First-principles data

Hf4CdC3 [P63/mmc] | DFT-r2SCAN | calculated band gap 0.00 eV
monoclinic Ca2V2O7 [C2/m] | DFT-r2SCAN | calculated band gap 3.61 eV [measured: Ca2V2O7 (P-1): band gap 2.67 eV (powder, UV-visible absorption edge)]
Sr4Hf3TiO12 [P-1] | DFT-HSE06 | calculated band gap 4.33 eV
tetragonal Sr16TiSn15O48 [I4/m] | DFT-HSE06 | calculated band gap 3.78 eV
triclinic Ca16Mg7CuBi16 [P1] | r2SCAN+rVV10 | calculated band gap 0.00 eV
triclinic Be7NiAl8Si8N24 [P1] | DFT-HSE06 | calculated band gap 3.55 eV
Pb7CuGa16Te16Se16 [C2] | DFT-PBEsol | calculated band gap 0.19 eV
BaUO3 [Pnma] | r2SCAN+rVV10 | calculated band gap 0.44 eV
tetragonal AgCd2AlO4 [I-42m] | DFT-r2SCAN | calculated band gap 0.28 eV
karrooite (MgTi2O5) | DFT-HSE06 | calculated band gap 4.48 eV [measured: band gap 3.6 eV (298 K)]
rhombohedral Sn2Te3 [R-3m] | HSE06+D3 | calculated band gap 0.00 eV
cubic PdAuIn2 [Fm-3m] | r2SCAN+rVV10 | calculated band gap 0.00 eV